Simulation summary

Q: What does PET-OMat-S (machine-learned potential) give for MoSiC$_2$ in P6$_3$mc, #186 (uniaxial strain ε = +1% along [0001])?
A: The E$_{strain}$ is 1.108 meV per atom and the uniaxial stress σ (positive in tension) is 3.159 GPa.

Task: estimate the RPBE result for Zr2AlN in P63/mmc (remark: doubtful: it includes the strain energy of another functional's geometry).
Answer: E$_f$ -1.11 eV atom⁻¹

Q: What does DFT-PBE give for MnNi$_2$Zn in Pmmm, #47 (under +1.5% shear between [010] and [100])?
A: The net magnetization is 1.08 μ_B/atom.

Q: What does DFT-PBEsol give for beta-quartz silicon(IV) oxide?
A: The V/N is 14.0 Å^3/atom.
As measured, it has a volume of 13.23 Å³/atom (diffraction).

Task: estimate the AM05 result for NbNi$_3$ in Pmmn, #59 ((010) biaxial strain, ε$_∥$ = +2.4%, ε$_⊥$ = 0).
Answer: electronic density of states near the Fermi level (within about 0.2 eV) 0.680 states/eV per atom

Task: estimate the PBE+D3(BJ) result for aluminium tribromide in C2/m, #12.
Answer: mean high-frequency relative permittivity 3.792

Task: estimate the DFT-PBEsol result for B2 TiRu.
Answer: V/N 14.1 Å^3/atom
In experiments on TiRu (Pm-3m), the volume is 14.47 Å³/atom (diffraction).

Q: What does DFT-PBEsol give for Ni$_3$PtSeTe$_3$ in P3m1, #156?
A: The volumetric mass density is 9.660 g/cm3, the mean nearest-neighbour distance is 2.592 Å, the lattice parameter along the a axis is 3.978 Å, the lattice constant c is 10.45 Å and the mean distance between the nickel site and the 8 closest atoms is 2.618 Å.